DFT results

We ran r²SCAN on Sr<sub>5</sub>Fe<sub>6</sub>O<sub>18</sub> (P-6m2) and found that its E<sub>form</sub> is -2.08 eV per atom.
We ran r2SCAN+D4 on O (oxygen) (Aea2) and found that its calculated band gap is 1.90 eV.
We ran r2SCAN+D4 on PI<sub>4</sub>Cl<sub>3</sub> (Cm) and found that its mean atomic volume is 41.1 Å3/atom.
When CsHTeO3 (P1) is calculated with r2SCANh, the mean atomic volume is 20.3 Å3/atom.
We ran r²SCAN on KYP<sub>2</sub>S<sub>6</sub> (P2<sub>1</sub>) and found that its calculated band gap is 2.96 eV.
When YBiO2(TeO3) (Cm) is calculated with r2SCANh, the calculated lowest direct bandgap is 3.52 eV, the mass per unit volume is 6.89 g/cm3 and the decomposition energy (negative if stable) is 21 meV/atom.
We ran r²SCAN on WNi2Os (Pmmn) and found that its calculated band gap is 0.00 eV.
When Ni2Be2Si (I4/mmm) is calculated with r²SCAN, the net spin moment is 0.00 μ_B/atom.
We ran PBE on MnPtSb (F-43m) and found that its mean atomic volume is 20.2 Å3/atom. In experiments on it, the volume is 19.96 Å³/atom (diffraction).
We ran r²SCAN on GdRh<sub>4</sub>B (P6/mmm) and found that its maximum atomic magnetic moment μ<sub>max</sub> is 7.07 Bohr magnetons and its magnitude of the spin polarization at the Fermi level is 4 %.
When TlSbO<sub>2</sub> (C2/c) is calculated with DD-r2SCANH with spin-orbit coupling, the lowest direct band-to-band transition energy minus band gap in DD-r2SCANH is 1.13 eV.
When FeO (C2/c) is calculated with r2SCAN+U, the calculated band gap is 1.57 eV.
When Be<sub>2</sub>Al<sub>2</sub>O<sub>5</sub> (C2/m) is calculated with a learned potential, the E(lowest other structure from search) − E(this crystal) after MLIP-only relaxation of both is 52 meV/atom.
We ran r²SCAN on PdCu<sub>2</sub>Au<sub>2</sub> (I4/mmm) and found that its mean atomic volume is 14.6 Å3/atom.
When Sc<sub>4</sub>ZrTl<sub>3</sub> (I4/mcm) is calculated with r²SCAN, the elastic shear modulus is 39 GPa and the elastic modulus is 101 GPa.
When Li<sub>3</sub>AlS<sub>3</sub> (P2<sub>1</sub>) is calculated with r2SCAN+rVV10, the mass per unit volume is 1.94 g/cm3, the decomposition energy (negative if stable) is 58 meV/atom and the cohesive energy per atom is 3.98 eV per atom.
We ran r²SCAN on NiFe<sub>2</sub>VO<sub>6</sub> (Pc) and found that its decomposition energy (negative if stable) is 47 meV/atom and its cohesive energy per atom is 5.42 eV per atom.
When V<sub>11</sub>Pt<sub>5</sub> (P-4m2) is calculated with PBE, the mean atomic volume is 14.1 Å3/atom.
When FeMoO4F (C2/c) is calculated with PBE+U, the E<sub>form</sub> is -2.03 eV per atom.
We ran PBE on SrLaTe<sub>2</sub> (Pnma) and found that its mass per unit volume is 5.56 g/cm3, its decomposition energy (negative if stable) is 85 meV/atom, its cohesive energy per atom is 4.25 eV per atom and its density of states at the Fermi energy is 0.69 per eV per atom.
We ran r2SCAN+U+rVV10 on Tl<sub>4</sub>Fe<sub>3</sub>Cl<sub>12</sub> (I4/m) and found that its E<sub>form</sub> is -1.14 eV per atom.
When NaSrAs (F-43m) is calculated with r2SCAN+rVV10, the mass per unit volume is 3.35 g/cm3 and the cohesive energy per atom is 3.08 eV per atom.
When ThTeI2 (C2/m) is calculated with r2SCAN+D4, the mean atomic volume is 37.9 Å3/atom.
When KNa<sub>2</sub>BP<sub>2</sub> (I4/mmm) is calculated with HSE06, the calculated band gap is 2.47 eV.
We ran HSE06 on BaLaAuTe3 (Cmcm) and found that its calculated band gap is 1.38 eV.
When Zn3Al2Se6 (R3) is calculated with HSE06, the calculated band gap is 2.84 eV.
When Ni<sub>2</sub>Si (dinickel silicide) (P-62m) is calculated with r²SCAN, the mean atomic volume is 10.7 Å3/atom. In the lab, Ni2Si (P63/mmc) shows a volume of 10.51 Å³/atom (diffraction).
When rhombohedral Bi2Te3 (R-3m) is calculated with r2SCAN+rVV10, the E<sub>form</sub> is -0.27 eV per atom. When Bi2Te3 (R-3m) is measured, the formation enthalpy is -77.4 kJ/mol (298 K).
We ran r2SCAN+U on Li<sub>4</sub>MnF<sub>8</sub> (P2) (remark: the magnetic order is undecided) and found that its net spin moment is 0.23 μ_B/atom.
When UO<sub>3</sub> (uranium trioxide) (P2/m) is calculated with r²SCAN, the calculated lowest direct bandgap is 2.16 eV. As measured, UO3 (P21) has a band gap of 2.17 eV (experimental value quoted from Idriss).
When AlPO<sub>4</sub> (aluminum phosphate) (I-4) is calculated with r²SCAN, the calculated lowest direct bandgap is 6.50 eV.
We ran r²SCAN on Ba3Zr3O6N2 (P4/mmm) and found that its mass per unit volume is 5.95 g/cm3, its decomposition energy (negative if stable) is 62 meV/atom and its cohesive energy per atom is 6.50 eV per atom.